First-principles data

spinel cobalt ferrite (Fd-3m) by r2SCAN meta-GGA → maximum local spin moment 3.946 μB
MnHfO3 (R-3) by PBE+U → maximum local spin moment 4.596 μB
Mn2AsBr (P3m1) by HSE06 hybrid DFT → maximum local spin moment 4.154 μB
LiV2O5 (Pnma) by DFT (PBEsol) (remark: doubtful: two programs disagree under PBEsol) → maximum local spin moment 0.799 μB
LiNiP2O7 (C2), (100) biaxial strain, ε = -0.8% by r2SCAN meta-GGA → maximum local spin moment 0.957 μB, elastic strain energy 1.016 meV/atom, direction-averaged in-plane stress σip (positive for tension) -2.040 GPa
K2Fe2O3F2 (C2/m) by r2SCAN meta-GGA → maximum local spin moment 3.940 μB
manganese gallium selenide (MnGa2Se4) (I-42m) by DFT (PBEsol) (remark: not the ground state) → maximum local spin moment 4.144 μB [measured: MnGa2Se4 (I-4): ordered moment = 4.8 μB (for Mn, neutron powder diffraction at 4.2 and 3 K)]
LiVAsO5 (Pnma) by PBE+U → maximum local spin moment 1.036 μB
murashkoite (iron monophosphide), (010) biaxial strain, ε = -2% by DFT (PBEsol) → maximum local spin moment 0.624 μB [measured: unstrained FeP (Pnma): ordered moment = 0.46 μB (for Fe, 4.2 K, Fe I site)]
MnBi2S4, two-dimensional crystal by r2SCAN meta-GGA → maximum local spin moment 4.338 μB
La2MnNiO6 (P2_1/c) by PBE+U → maximum local spin moment 3.190 μB [measured: La2MnNiO6 (double perovskite): ordered moment = 3 μB (ceramic, for Mn, neutron diffraction)]
YMn12B6 (R-3m) by DFT (PBE) → maximum local spin moment 1.590 μB